monoclinic Sn$_2$SrTe$_3$ (010) surface [C2/m, #12], 13.7 Å film / PET-OMAD-S (machine-learned potential) / surface energy σ 0.42 J/m2
orthorhombic ordered In$_{0.6}$Ga$_{0.2}$Al$_{0.2}$Sb [Imm2, #44] / DFT-r2SCAN / volume 32.7 Å³/atom
NiAs-type MgTe, point defect Ta$_{\mathrm{Mg}}$, 1 in 36 / GW (G0W0 from r²SCAN) / calculated widest band gap in the vicinity of the Fermi level 0.860 eV / calculated E$_{LUMO}$ − E$_{HOMO}$ 0.354 eV [experiment: undoped MgTe (phase not stated): band gap = 3.49 eV]
15R-ZnS [R3m], Nb substituting for Zn (site 4 of 5), 20% Nb / DFT-r2SCAN (remark: doubtful: the moment doesn't fit the electron count, so bands are partly filled on this k-mesh) / total spin magnetic moment of the cell 1.49 μ_B / max. atomic spin moment m$_s$ 0.999 μ_B
Cs2AuAs [Cmcm] / TASK / harmonic mean of the directional hole effective masses 1.244 m_e
tetragonal Pt$_4$MgCa$_2$Si$_3$ [P$\bar{4}$m2, #115], point defect V$_{\mathrm{Si}}^{0}$ (5-fold site), 30-atom cell, from the pure elements / PET-OMAD-S (machine-learned potential) / defect formation enthalpy ΔH$_f$ 2.06 eV
Al$_2$CuAg$_3$, slab model of the (110) surface, about 9 Å thick (on the ordered crystal's own axes), with Au for the outermost Ag / HISS (remark: doubtful) / density of states N(E) averaged over approximately E$_F$ ± 0.2 eV 0.222 states/eV per atom
r-BN [R3m], Si substituting for N, 1 in 32 / DD-RSH-CAM / calculated E$_{LUMO}$ − E$_{HOMO}$ 2.789 eV / total spin magnetic moment of the cell 1 μ_B / max. atomic spin moment m$_s$ 0.195 μ_B
monoclinic GeBi$_2$Te$_4$ [Cm, #8] / DFT-HSE06 / calculated bandgap 0.60 eV [experiment: GeBi2Te4 (R-3m): band gap = 0.23 eV]
FeB4 [Pnnm] / DFT-r2SCAN / unit-cell edge length a 4.509 Å / b 5.251 Å / c lattice constant 3.000 Å [experiment: a = 4.579, b = 5.298, c = 2.999 Å (orthorhombic Pnnm, single crystal X-ray diffraction, on the paper's own axes)]
triclinic ordered Sn$_{0.75}$Ge$_{0.25}$SeS [P1, #1] / HSE06+D3(BJ) (remark: doubtful: it includes the strain energy of another functional's geometry) / E$_{mix}$ (ref. GeSeS and SnSeS, both Pc) 0.775 meV/atom
Ir4Cu3O12 [Im-3], neutral Cu vacancy, 38-atom cell, from the pure elements / DFT-HSE06 (remark: doubtful: it includes the strain energy of another functional's geometry) / defect formation enthalpy ΔH$_f$ 2.15 eV
rhombohedral PtLa$_2$Se (10$\bar{1}$0) surface [R$\bar{3}$m, #166], 12.0 Å film / PET-OMAD-S (machine-learned potential) / surface energy σ 0.98 J/m2
monoclinic SnCuSbSe$_3$ (010) surface [P2$_1$/m, #11], 6.0 Å film / DFT-r2SCAN / E$_{vac}$ − E$_{VBM}$ 5.00 eV
monoclinic ordered GeS$_{0.5}$Te$_{0.5}$ [Cc, #9] / DFT-PBEsol / unit-cell edge length a 8.434 Å / b 7.969 Å / c lattice constant 6.899 Å
hexagonal Ti$_5$Si$_3$ [P6$_3$/mcm, #193], point defect Nb$_{\mathrm{Ti}}$ (15-fold site), 10% Nb / DFT-r2SCAN / density of states N(E) averaged over approximately E$_F$ ± 0.4 eV 0.700 states/eV per atom
orthorhombic Ni$_2$PtCo$_3$Mn$_2$ [Cmmm, #65] / AM05+SOC / net spin moment 1.52 μ_B/atom
monoclinic HfScTe$_4$ [P2/m, #10], 2D form, 1 layer / DFT-r2SCAN / density of states N(E) averaged over approximately E$_F$ ± 0.2 eV 0.310 states/eV per atom
rhombohedral NbHf$_6$C$_7$ [R$\bar{3}$m, #166], point defect V$_{\mathrm{C}}^{0}$ (site 3 of 4), 42-atom cell / DFT-r2SCAN / density of states N(E) averaged over approximately E$_F$ ± 0.4 eV 0.188 states/eV per atom
LaNiIn [P31m] / mBEEF / density of states N(E) averaged over approximately E$_F$ ± 0.4 eV 0.689 states/eV per atom
monoclinic B$_4$NP$_2$As [Cm, #8] / DFT-r2SCAN / density of states N(E) averaged over approximately E$_F$ ± 0.4 eV 0.045 states/eV per atom
monoclinic LaBaF$_5$ [C2/c, #15], point defect V$_{\mathrm{F}}^{0}$ (3-fold site), 28-atom cell / optB88-vdW / total spin magnetic moment of the cell 1 μ_B / max. atomic spin moment m$_s$ 0.268 μ_B
WIrRh2 [Amm2], Mo substituting for W (site 2 of 2), 1 in 8 / vdW-DF-cx (remark: doubtful: it includes the strain energy of another functional's geometry) / ΔE$_{sub}$ 0.08 eV
orthorhombic AlZn$_2$NO$_2$ [Cmc2$_1$, #36] / DFT-r2SCAN / heat of formation -1.69 eV/atom